Computed values

With rVV10+U, we obtain for LaMnSbO6 (#149) a V/N of 13.7 A^3/atom.
With DFT-r2SCAN, we obtain for Sr3Ta2TiO9 (#164) a V/N of 12.8 A^3/atom.
With AM05, we obtain for In4Sn4SbAs3 (#215) a V/N of 28.8 A^3/atom.
Calculations on Hf2Si (#140) with DFT-r2SCAN yield a V/N of 18.5 A^3/atom.
With DFT-PBEsol, we obtain for HfTiRh6 (#123) (biaxial ε_∥ = -2.4%, (001) plane) a V/N of 13.9 A^3/atom.
Calculations on ZrCoGe (#62) with DFT-r2SCAN yield a V/N of 15.3 A^3/atom.
With DFT-PBEsol, we obtain for LaLuS3 (#62) a V/N of 23.5 A^3/atom.
Calculations on AgCu3 (Pmmn) with EAM (force field) yield a V/N of 13.6 A^3/atom.
With DFT-r2SCAN, we obtain for TiO2-B (-1% [100] uniaxial strain) a V/N of 11.9 A^3/atom. In the lab, unstrained TiO2 (P42/mnm) shows a volume of 10.39 Å³/atom (diffraction).
Calculations on GaCl2 (#8) with rev-vdW-DF2 (remark: doubtful: it relaxed to a cell whose proportions differ from the given one's by over 8%) yield a V/N of 28.1 A^3/atom. Measurements on GaCl2 (Pnna) find a volume of 27.92 Å³/atom (diffraction).
Calculations on HfTaW2Si4C8 (Cm) with PET-OMAD-S (machine-learned potential) yield a V/N of 12.0 A^3/atom.
With r2SCAN+D3(BJ), we obtain for CH3F (P21/c) a V/N of 8.7 A^3/atom.
Calculations on ScAsS (#129) with DFT-r2SCAN yield a V/N of 18.2 A^3/atom.
With rVV10, we obtain for C8H20Cu2I2N4S4 (#2) (biaxial ε_∥ = -0.75%, (010) plane) a V/N of 12.1 A^3/atom. In experiments on unstrained C8H20Cu2I2N4S4 (P-1), the volume is 12.75 Å³/atom (296 K, diffraction).
Calculations on Cu2TiN2 (#164) with DFT-PBEsol yield a V/N of 9.9 A^3/atom.
Calculations on tetragonal CaTiO3 (-2.25% [001] uniaxial strain) with DFT-r2SCAN yield a V/N of 11.2 A^3/atom. As measured, unstrained CaTiO3 (I4/mcm) has a volume of 11.76 Å³/atom (298 K, diffraction).
With r2SCAN+rVV10, we obtain for C32H34N2O2S2 (#2) (under 4.5 GPa pressure) a V/N of 7.4 A^3/atom. Experimentally, C32H34N2O2S2 (P-1) at ambient pressure has a volume of 9.44 Å³/atom (173 K, diffraction).
Calculations on SnF4 (C2/c) (at 2 GPa) with rVV10 yield a V/N of 11.5 A^3/atom. When SnF4 (I4/mmm) at ambient pressure is measured, the volume is 13.01 Å³/atom (diffraction).
With PET-OMAD-S (machine-learned potential), we obtain for Sc4Bi3Se (#65) (under 4.5 GPa pressure) a V/N of 23.1 A^3/atom.
With WC, we obtain for Zn4S3Te (#160) (under 6 GPa pressure) a V/N of 19.8 A^3/atom.
Calculations on Sn4SSe3 (C2/m) with SCAN yield a V/N of 26.4 A^3/atom.
Calculations on In2Cu3SnSb3 (#8) (-3% [010] uniaxial strain) with DFT-PBEsol yield a V/N of 21.8 A^3/atom.
With DFT-r2SCAN, we obtain for Ni3AgIn4 (#229) a V/N of 16.3 A^3/atom.
Calculations on PtAuO2 (#10) with DFT-PBEsol yield a V/N of 14.0 A^3/atom.
Calculations on La2ScAg (#139) with DFT-PBEsol yield a V/N of 26.8 A^3/atom.
Calculations on ScCuZnAl (#216) with DFT-HSE06 yield a V/N of 15.6 A^3/atom.
With r2SCAN+rVV10, we obtain for Nb2V3Mo (#166) a V/N of 15.5 A^3/atom.
Calculations on KScRu2O6 (P4/mmm) (at 6 GPa) with MACE-MPA-0 (machine-learned potential) yield a V/N of 11.7 A^3/atom.
With optB88-vdW, we obtain for RuIr2Si2 (P-3m1) a V/N of 14.6 A^3/atom.
Calculations on GaAlP2 (#115) (under 2 GPa pressure) with DFT-PBEsol yield a V/N of 19.8 A^3/atom.
With MACE-MPA-0 (machine-learned potential), we obtain for IrCo3 (#44) (biaxial ε_∥ = -0.8%, (001) plane) a V/N of 11.8 A^3/atom.
Calculations on Cs3RbF4 (#229) with rev-vdW-DF2 yield a V/N of 23.1 A^3/atom.